| compound | space group | case | theory | remark | result | experiment |
|---|---|---|---|---|---|---|
| MgAg₂SiS₄ | I-42m | - | HSE06 | - | single-crystal elastic constant C13 50.78 GPa; single-crystal elastic constant C33 79.53 GPa; single-crystal elastic constant C44 25.16 GPa; VRH Poisson's ratio 0.353; v_L (polycrystal) 4.806 km s⁻¹; polycrystalline transverse sound velocity 2.291 km s⁻¹ | - |
| La₂Ru₄ZnGe₃ | P-4m2 | - | r2SCAN | - | density of states within about 0.2 eV of the Fermi energy 0.432 states/eV per atom | - |
| La₂Pt₃Si | Pmm2 | - | N12 | - | cell volume per atom 21.4 A^3/atom | - |
| SiS2 | P3221 | at 4.5 GPa | HISS | without LO-TO splitting | highest-frequency Γ mode without LO–TO splitting 596 1/cm | SiS2 (bulk chain structure of edge-sharing tetrahedra, Ibam) at ambient pressure: highest zone-centre phonon = 630 cm⁻¹ (Raman) |
| TaNi₂B₂ | I4/mmm | lattice fixed to that of HfNi₂B₂ | PBEsol | - | density of states within about 0.2 eV of the Fermi energy 0.625 states/eV per atom; direction-averaged Drude plasma frequency 5.197 eV; bare in-plane plasma frequency ω_p,ab 4.130 eV; intraband plasma frequency ω_p (E ∥ c) 6.848 eV; ⟨ρλ⟩ (orientational average) 8.960 10⁻¹⁶ Ω m²; resistivity–mean free path product in the basal plane 13.24 10⁻¹⁶ Ω m² | - |
| TiAuIn₂ | P4/mmm | uniaxial strain ε = -1.2% along [001] | HSE06 | - | cell volume per atom 19.0 A^3/atom | - |
| PbCu2O2 | I41/amd | - | WC | - | cell volume per atom 14.7 A^3/atom | PbCu2O2 (C2/c): volume = 15.08 Å³/atom (diffraction) |
| Mo₃Ru | P4/mmm | - | HSE12s+SOC | - | density of states within about 0.2 eV of the Fermi energy 0.964 states/eV per atom; mean magnitude of the group velocity on the Fermi surface 3.956 10⁵ m/s | - |
| CsF₂ | I4/mmm | +5.4% shear, axes [110] and [001] | AM05 | - | calculated bandgap 0.00 eV | - |
| HfTaNi4Si4 | Cmmm | at 10 GPa | PET-OMAD-S (machine-learned potential) | - | lowest optical phonon frequency at Γ (imaginary shown as negative) 93.35 1/cm | - |
| Mn₃FeNi₂ | P4/mmm | -1.5% equibiaxial strain in (110) | MEAM (force field) | - | lowest optical phonon frequency at Γ (imaginary shown as negative) 129.2 1/cm | - |
| BGa₄P₄Sb | R3m | - | PBEsol | - | E_form -0.09 eV/atom | - |
| α′-digallium trisulfide | Cc | - | r2SCAN | - | mean interatomic distance between gallium and its 4 nearest neighbouring atoms 2.293 Å | - |
| Pt₃AuAl₈ | Pm-3m | - | r2SCAN | - | calculated bandgap 0.00 eV | - |
| Mo₂TiSi₃ | Amm2 | uniaxial strain ε = +1.5% along [010] | r2SCAN | - | density of states within about 0.2 eV of the Fermi energy 0.143 states/eV per atom; total energy per atom referenced to zero strain 3.078 meV/atom; uniaxial tensile stress (negative in compression) 4.523 GPa | - |
| MgNi2O3 | C2/m | - | DD-r²SCANH | - | magnetic moment 0.00 μ_B/atom | - |
| 1T-VSe2 | P-3m1 | -1.6% biaxial strain in the (0001) plane | HSE06+D3(BJ) | - | magnetic moment 0.38 μ_B/atom | - |
| La2AgIn3 | P3m1 | - | MS1 | - | cell volume per atom 27.4 A^3/atom | - |
| La₂GaAl₂Ge | P-6m2 | - | HISS+SOC | - | bulk modulus 77 GPa | - |
| Pb4SSe2Te | P4/mmm | +1% biaxial strain in the (001) plane | HLE17 | - | calculated bandgap 0.92 eV | - |
| PdNiSn4 | R-3m | on the lattice of CoNiSn4 | PET-OMat-S (machine-learned potential) | without LO-TO splitting | highest-frequency Γ mode without LO–TO splitting 192 1/cm | - |
| CaAl2Si2-type BaCd₂As₂ | - | at p = 1 GPa | PBEsol | - | cell volume per atom 26.2 A^3/atom | - |
| Hf2WAl3 | R-3m | +1.5% uniaxial strain along [0001] | r2SCAN | - | unit cell dimension a 5.238 Å; c-axis length 13.30 Å; mass per unit volume 9.803 g/cc; mean nearest-neighbour distance 2.778 Å; shortest W–neighbor distance in the first coordination shell 2.683 Å; d_max from W to its first coordination shell 2.683 Å | - |
| MoIr2Zn | P4/mmm | - | PET-OMat-S (machine-learned potential) | without LO-TO splitting | highest-frequency Γ mode without LO–TO splitting 241 1/cm | - |
| MnAgF₆ | R-3 | - | PBEsol | doubtful | E_form -1.86 eV/atom | - |
| InAl₃As₄ | R3m | - | PET-MAD-S 1.6+D3(BJ) (machine-learned potential) | - | cell volume per atom 23.9 A^3/atom | - |
| K₂NaOBr | P4/mmm | - | PBEsol | - | unit cell dimension a 5.272 Å; c-axis length 4.455 Å; mass per unit volume 2.643 g/cc; mean nearest-neighbour distance 2.636 Å | - |
| PbBiO2F | P21/m | -0.75% uniaxial strain along [001] | r2SCAN | - | lowest optical phonon frequency at Γ (imaginary shown as negative) 48.54 1/cm; mean electronic dielectric constant ε_∞ 4.629; long-wavelength index of refraction (isotropic average) 2.151 | - |
| W₃MoSO₇ | Pm | - | r²SCAN+D3(BJ) | - | harmonic mean of the directional hole effective masses 0.589 m_0; highest zone-center phonon frequency of the computed cell 729.8 1/cm; energy of mixing ΔE_mix (reference states: W₃MoS₈ and W₃MoO₈, both in space group Pmm2) 36.45 meV/atom | - |
| Sn2Ge3Si3 | Cmm2 | - | HSE06 | - | cell volume per atom 24.5 A^3/atom | - |
| Mn2FeSn | F-43m | - | rMGGAC | doubtful | density of states within about 0.2 eV of the Fermi energy 0.639 states/eV per atom; mean magnitude of the group velocity on the Fermi surface 2.672 10⁵ m/s; degree of spin polarisation around E_F 1.46 %; largest local spin magnetic moment μ_spin 3.902 μB | - |
| CaMgLi | I4mm | - | SCAN | - | density of states within about 0.2 eV of the Fermi energy 0.623 states/eV per atom; mean magnitude of the group velocity on the Fermi surface 4.989 10⁵ m/s | - |